Computed values

compound & symmetry & system & method & remark & net magnetic moment μ [Bohr magnetons per atom] & expt. \\
\hline
awaruite (FeNi$_3$) & - & - & HSE06 hybrid DFT & - & 1.52 & saturation moment per atom = 1.183 μB (magnetic induction) \\
V$_3$S$_5$Se & P3m1 & in the unit cell of Mo$_3$S$_5$Se & rVV10 & - & 0.30 & - \\
Cu10CoNi & I4/mmm & on the lattice of Ir10CoNi & r2SCAN meta-GGA & - & 0.22 & - \\
Fe$_4$MnEr & F-43m & - & DFT (PBEsol) & - & 2.10 & - \\
ordered Hf$_{0.5}$Ti$_{1.5}$Zn & P-3m1 & in the unit cell of HfTi$_3$Al$_2$ & HSE06 hybrid DFT & - & 0.67 & - \\
alpha-Cr$_2$O$_3$ & - & - & DFT-LDA & not the ground state & 1.20 & - \\
NbCrVC$_3$ & C2 & - & DFT (PBEsol) & - & 0.24 & - \\
MAX-phase GaMn$_2$C & - & - & rSCAN & - & 1.20 & - \\
beta-FeB & Pnma & - & r2SCAN meta-GGA & - & 1.02 & saturation moment per atom = 0.56 μB (FeB type, bulk magnetic measurements) \\
Zr$_2$VS$_6$ & P-31m & - & HSE06+D3(BJ) & - & 0.11 & - \\
PtNi & P4/mmm & in the unit cell of RuPt & v2-sregTM & - & 0.61 & unstrained PtNi (disordered, Fm-3m): saturation moment per atom = 0.25 μB (disordered, vibrating sample magnetometer) \\
L21 AlCo$_2$Mn & - & - & HSE12s & - & 1.95 & saturation moment per atom = 0.99 μB (polycrystal, 5 K, SQUID magnetometry) \\